{"formula": "TiYAl2O6", "sg": "No. 123", "xc": "MACE-MPA-0 (machine-learned potential)", "remark": "without LO-TO splitting", "ω_max(Γ) [cm^-1]": 854}
{"formula": "HfTi2NbSi8", "sg": "No. 38", "xc": "SevenNet-l3i5 (machine-learned potential)", "formation enthalpy [eV/atom]": -0.6}
{"formula": "AgCu3O2", "sg": "No. 64", "case": "under biaxial strain of -1% in the (001) plane", "xc": "LDA", "conduction-band effective mass [mₑ]": 0.81}
{"formula": "InAlN2", "sg": "P3m1", "xc": "PET-OMAD-S (machine-learned potential)", "lowest optical phonon frequency at Γ (imaginary shown as negative) [cm^-1]": 136.7}
{"formula": "InGaO3", "sg": "No. 8", "case": "-1% [010] uniaxial strain", "xc": "PET-MAD-S 1.6 (machine-learned potential)", "strain energy per atom [meV per atom]": 0.905, "uniaxial stress (+ tensile, − compressive) [GPa]": -2.390}
{"formula": "Sc2Nb2CN3", "sg": "R-3m", "xc": "PET-MAD-S 1.6 (machine-learned potential)", "shear modulus (VRH average) [GPa]": 135.0, "Hill Young's modulus EH [GPa]": 337.1, "elastic constant C11 [GPa]": 399.2, "elastic constant C12 [GPa]": 150.4, "elastic constant C13 [GPa]": 126.0, "elastic constant C33 [GPa]": 408.4}
{"formula": "SnSi7C4Ge4", "sg": "No. 156", "case": "P = 5 GPa", "xc": "SevenNet-0 (machine-learned potential)", "remark": "doubtful: it relaxed to a cell whose proportions differ from the given one's by over 8%", "V/N [Å3/atom]": 14}
{"formula": "SnSSe", "case": "ultrathin sheet", "xc": "r2SCAN+D3(BJ)", "harmonic average of the effective mass of holes over crystal directions [mₑ]": 0.390}
{"formula": "L10 CoPt", "sg": "P4/mmm", "xc": "WC", "electronic DOS in a window of about ±0.2 eV centered on the Fermi energy [states/eV per atom]": 1.093, "⟨vF⟩ [10⁵ m/s]": 3.987, "spin polarisation near the Fermi level [%]": -60.19, "max. atomic spin moment ms [μB]": 1.844, "experimental value": "ordered moment 1.7 μB (for Co, on a powder)"}
{"formula": "Ba2PCl", "sg": "No. 166", "case": "under biaxial strain of -1.5% in the (10-10) plane", "xc": "AM05", "strain energy per atom [meV per atom]": 2.722, "average in-plane stress (tensile positive) [GPa]": -0.848}
{"formula": "AlP", "sg": "F-43m", "case": "on the lattice of AlAs", "xc": "GW (G₀W₀@LDA)", "theoretical bandgap [eV]": 2.5, "experimental value": "unstrained AlP (zincblende, F-43m): band gap 2.43 eV (300 K, indirect)"}
{"formula": "Zr3Si3N8", "sg": "No. 146", "case": "-1% [0001] uniaxial strain", "xc": "GGA-PBE", "V/N [Å3/atom]": 12}
{"formula": "Sn4SiSe10", "sg": "P-3m1", "xc": "PBE+D3(BJ)", "D_calc [g/cm^3]": 5.831, "mean NN distance [Å]": 2.678, "unit-cell parameter a [Å]": 3.761, "unit cell dimension c [Å]": 30.05, "average of the 6 shortest interatomic distances from the Si site [Å]": 2.565}
{"formula": "Fe3Co2Ni", "sg": "No. 65", "case": "under biaxial strain of -0.75% in the (010) plane", "xc": "GGA-PBE", "V/N [Å3/atom]": 11}
{"formula": "Ga2PAs", "sg": "No. 156", "case": "P = 4.5 GPa", "xc": "GGA-PBEsol", "unit-cell parameter a [Å]": 3.839, "unit cell dimension c [Å]": 6.342, "D_calc [g/cm^3]": 5.032, "mean NN distance [Å]": 2.341, "minimum first-shell distance around Ga [Å]": 2.323, "largest Ga–ligand distance in the first coordination shell [Å]": 2.410}
{"formula": "L12 Fe3Pd", "sg": "No. 221", "xc": "PET-OMat-S (machine-learned potential)", "V/N [Å3/atom]": 13, "experimental value": "volume 13.91 Å³/atom (diffraction)"}